First-principles data

compound  symmetry  case  experiment  method  remark  result
MnP-type palladium monosilicide  Pnma, orthorhombic  -  formation enthalpy = -54 kJ/mol  MACE-MPA-0 (machine-learned potential)  -  enthalpy of formation -0.55 eV atom⁻¹
In2CO  R-3m, rhombohedral  -2.4% [0001] uniaxial strain  -  PW91  -  mean density of states in a window of roughly ±0.2 eV centred on EF 0.188 states/eV per atom; ⟨vF⟩ 4.732 10⁵ m/s
B1 magnesium oxide  -  -2.4% [111] uniaxial strain  unstrained MgO (face-centred cubic, Fm-3m): a = 4.213 Å; unstrained MgO (periclase, Fm-3m): density = 3.58 g/cm³ (298 K)  DFT (LDA)  -  cell parameter a 4.141 Å; crystal density 3.772 g cm⁻³; mean nearest-neighbor separation 2.070 Å; minimum first-shell coordination distance d_min of Mg 2.070 Å; longest Mg–X distance (X = first-shell neighbor) 2.070 Å; strain averaged over the two transverse directions 0.433 %
WSSe  -  2D sheet  -  HSE06@PBE  -  computed band gap 2.15 eV
lithium aluminum oxide  P63/mmc, hexagonal  -  LiAlO2 (P41212): volume = 10.43 Å³/atom (345 K, diffraction)  rigid-ion Morse (force field)  -  V/N 9.9 Å³ per atom
YCu3Se3  R-3  -  -  DFT-PBE  doubtful: it includes the strain energy of another functional's geometry  enthalpy of formation -0.72 eV atom⁻¹
Co2HfWO8  Amm2, orthorhombic  -  -  PET-OMat-S (machine-learned potential)  not the ground state  GH 25.97 GPa; isotropic Young's modulus in the Voigt–Reuss–Hill (VRH) scheme 66.44 GPa
NaAlSi  P4/nmm, tetragonal  +1.5% [001] uniaxial strain  unstrained NaAlSi (P4/nmm): volume = 21.03 Å³/atom (diffraction)  PET-MAD-S 1.6 (machine-learned potential)  -  V/N 20.8 Å³ per atom
AlBNSb  R3m, rhombohedral  -  -  PBE+D3(BJ)  -  enthalpy of formation -0.20 eV atom⁻¹
CsRbAgAsCl6  F-43m, cubic  same cell size and shape as CsRbAgSbCl6  -  DFT (LDA)  -  effective mass of electrons 0.32 m_0
WSnS3Te  P21/m, monoclinic  -  -  DFT (LDA)  doubtful: it includes the strain energy of another functional's geometry  enthalpy of formation -0.35 eV atom⁻¹
PbGeSe3  P3m1  -3% biaxial strain in the (0001) plane  -  DFT-PBE  -  mean density of states in a window of roughly ±0.2 eV centred on EF 0.360 states/eV per atom
TiVCo2Si2  Pmc21, orthorhombic  -1.2% [001] uniaxial strain  -  DFT-PBE  -  cell parameter a 3.648 Å; b lattice parameter 6.885 Å; c 5.951 Å; crystal density 6.063 g cm⁻³; mean nearest-neighbor separation 2.357 Å; minimum first-shell coordination distance d_min of Co 2.243 Å
HgZn5S6  Pm  -  -  rSCAN  doubtful: it includes the strain energy of another functional's geometry  enthalpy of formation -0.84 eV atom⁻¹
PtCoOSe  R3m  +0.8% biaxial strain in the (0001) plane  -  DFT-PBEsol  -  cell parameter a 3.092 Å; c 19.75 Å; crystal density 10.63 g cm⁻³; mean nearest-neighbor separation 2.049 Å; minimum first-shell coordination distance d_min of Pt 1.976 Å; longest Pt–X distance (X = first-shell neighbor) 1.976 Å
SrAl2TiO6  P4/mmm  -  -  MACE-MPA-0 (machine-learned potential)  -  enthalpy of formation -2.75 eV atom⁻¹
FeSi-type ruthenium monosilicide  P213, cubic  biaxially strained by -0.75% in the (110) plane  -  DFT-PBE  -  energy difference ΔE with respect to the unstrained lattice 1.930 meV atom⁻¹; average in-plane stress (σxx + σyy)/2 (tensile > 0) -3.116 GPa
lithium hexafluoromanganate(IV)  P-3m1, trigonal  +2% (0001) biaxial strain, out-of-plane dimension fixed  -  MACE-MPA-0 (machine-learned potential)  -  energy difference ΔE with respect to the unstrained lattice 3.131 meV atom⁻¹; average in-plane stress (σxx + σyy)/2 (tensile > 0) 2.176 GPa
SrPbTi2O6  I4mm, tetragonal  -2.25% [001] uniaxial strain  -  DFT-PBEsol  -  cell parameter a 5.532 Å; c 7.805 Å; crystal density 6.765 g cm⁻³; mean nearest-neighbor separation 2.050 Å; minimum first-shell coordination distance d_min of Ti 1.843 Å; strain averaged over the two transverse directions 0.509 %
NaAg3I4  P-43m, cubic  -  -  DFT-PBEsol  -  cell parameter a 6.601 Å; crystal density 4.932 g cm⁻³; mean nearest-neighbor separation 2.836 Å; minimum first-shell coordination distance d_min of Na 3.011 Å; longest Na–X distance (X = first-shell neighbor) 3.011 Å
LiRh  P-6m2  -2% biaxial strain in the (0001) plane  unstrained LiRh (P-6m2): band gap = 0 eV (a metal, no gap)  DFT-PBEsol  -  computed band gap 0.00 eV
MnNi3  P4/mmm, tetragonal  -  MnNi3 (Cu3Au type, ordered, Pm-3m): ordered moment = 3.18 μB (for Mn, 298 K, neutron diffraction)  PW91  -  mean density of states in a window of roughly ±0.2 eV centred on EF 1.267 states/eV per atom; ⟨vF⟩ 1.900 10⁵ m/s; spin polarisation near the Fermi level 39.92 %; largest local magnetic moment (spin contribution) 2.756 Bohr magnetons
Li2AlBZrO6  R3m, rhombohedral  -  -  DFT-PBEsol  -  enthalpy of formation -2.53 eV atom⁻¹
Sn3Ge3Si2  P3m1, trigonal  biaxially strained by +0.5% in the (11-20) plane  -  DFT-PBEsol  -  ε⊥ (normal to the (11-20) plane) -0.313 %